RbBH4 (F-43m), keeping the CsBH4 lattice | HSE06 | computed Eg: 6.96 eV
ZrS2 (R-3m) | LDA (remark: without LO-TO splitting) | highest-frequency Γ mode without LO–TO splitting: 354 cm-1; vs observed: ZrS2 (1T trigonal (phase I), P-3m1): highest zone-centre phonon = 332.7 cm⁻¹ (powder, Raman scattering)
La2AgAu (Amm2) | r2SCAN | intrinsic resistivity at 300 K: 36.3 μΩ-cm
LaCuBi2 (P4/nmm) | PET-OMat-S (machine-learned potential) | average volume per atom: 27.0 A^3/atom
AgCuGa2O4 (P-6m2) | PET-OMat-S (machine-learned potential) | average volume per atom: 11.9 A^3/atom
HfTiGe2O8 (I-4), pressure: 2 GPa | LDA | computed direct gap Eg,dir: 2.697 eV
ScInN2 (R-3m), at 10 GPa | DSH | computed Eg: 3.42 eV
WIr2 (Cmcm) | MS2 | computed Eg: 0.00 eV